Calculated properties

We ran HSE on a randomly mixed alloy of Mg<sub>0.25</sub>Mn<sub>0.75</sub>Se (P6<sub>3</sub>mc, no. 186) and found that its calculated bandgap is 3.30 eV.
We ran HSE on Na<sub>3</sub>Hg<sub>2</sub>PdO<sub>6</sub> (C2/m, no. 12) and found that its calculated bandgap is 0.39 eV.
When NiPdI<sub>4</sub> (C2/m, no. 12) is calculated with r2SCAN+U+rVV10, the calculated bandgap is 0.16 eV.
When MnRhTeO<sub>6</sub> (P-31c, no. 163) is calculated with HSE, the calculated bandgap is 0.35 eV.
In the lab, Ag2WO4 (Pnn2) shows an optical gap of 3.22 eV (at an unstated temperature, on a commercial sample). We ran G₀W₀@HSE06 on silver tungstate (Ag<sub>2</sub>WO<sub>4</sub>) (Pnn2, no. 34) (on the r2SCAN structure) and found that its calculated bandgap is 3.73 eV.
When Sr<sub>2</sub>CaRuO<sub>6</sub> (Fm-3m, no. 225) is calculated with HSE, the calculated bandgap is 0.55 eV.
We ran HSE on K<sub>2</sub>RhO<sub>3</sub> (P6<sub>3</sub>/mcm, no. 193) and found that its calculated bandgap is 1.65 eV.
When AgCr<sub>3</sub>O<sub>9</sub> (C222<sub>1</sub>, no. 20) is calculated with HSE, the calculated bandgap is 0.91 eV.
When NaLiCe2S4 (Imma) is calculated with HSE, the calculated bandgap is 2.50 eV.
When Rb<sub>3</sub>Na<sub>2</sub>ScF<sub>9</sub> (P-3m1, no. 164) is calculated with HSE, the calculated bandgap is 0.26 eV.
We ran HSE on Cu3Co4ZrO12 (Im-3) and found that its calculated bandgap is 0.74 eV.
When MgCr<sub>5</sub>Se<sub>8</sub> (F-43m, no. 216) is calculated with HSE, the calculated bandgap is 0.48 eV.
We ran HSE on Na<sub>3</sub>MnNp<sub>2</sub>Te<sub>6</sub> (C2/m, no. 12) and found that its calculated bandgap is 1.01 eV.
We ran HSE on Rb4AgZn3F12 (Im-3m) and found that its calculated bandgap is 1.17 eV.
We ran evGW0 on cesium silver antimony chloride double perovskite (Fm-3m, no. 225) (on the r2SCAN+rVV10 structure) and found that its calculated bandgap is 3.16 eV.
We ran HSE on Ra<sub>4</sub>GdIr<sub>3</sub>O<sub>12</sub> (R-3m, no. 166) and found that its calculated bandgap is 1.10 eV.